Calculated properties

When trigonal NaSnS (P-3m1, trigonal) is calculated with HSE06, the computed direct band gap is 0.09 eV.

When orthorhombic TaOI2 (Pmma, orthorhombic) is calculated with HSE06, the computed direct band gap is 1.86 eV.

When rhombohedral Ca2PoI2 (R-3m, rhombohedral) is calculated with HSE06+D3, the computed direct band gap is 3.79 eV, the volumetric mass density is 5.00 g cm⁻³ and the E_compound − E_competing phases is 9 meV/atom.

When orthorhombic cobalt arsenic sulfide (Pmn2_1, orthorhombic) is calculated with HSE06, the computed direct band gap is 1.77 eV.

We ran HSE06 on Ba2LuNbO6 (Fm-3m) and found that its computed direct band gap is 4.59 eV, its volumetric mass density is 7.22 g cm⁻³ and its E_compound − E_competing phases is -73 meV/atom.

We ran HSE06 on orthorhombic BaSmCuS3 (Cmcm, orthorhombic) (remark: 4f levels left out) and found that its computed direct band gap is 2.32 eV.

When BaIn2O4 (Fd-3m) is calculated with HSE06, the computed direct band gap is 3.30 eV. Experimentally, BaIn2O4 (monoclinic, P21/c) has a band gap of 2.8 eV (powder, diffuse reflectance).

When orthorhombic Tl2P2S6 (Immm, orthorhombic) is calculated with HSE06, the computed direct band gap is 2.66 eV.

We ran HSE06 on monoclinic CuAuCl2 (C2/c, monoclinic) and found that its computed direct band gap is 2.49 eV.

We ran HSE06 on B-Nb2O5 (C2/c) and found that its computed direct band gap is 4.27 eV, its volumetric mass density is 5.24 g cm⁻³ and its E_compound − E_competing phases is 20 meV/atom. As measured, Nb2O5 (C2/c) has a density of 5.29 g/cm³ (B, X-ray). As measured, Nb2O5 (orthorhombic, Pbam) has a band gap of 3.5 eV.

When tetragonal pertechnetyl fluoride (P-42_1m, tetragonal) is calculated with HSE06, the computed direct band gap is 3.83 eV.

When CsHf(OH)5 (P-1) is calculated with HSE06, the computed direct band gap is 5.85 eV and the computed Eg (with SOC) is 5.84 eV.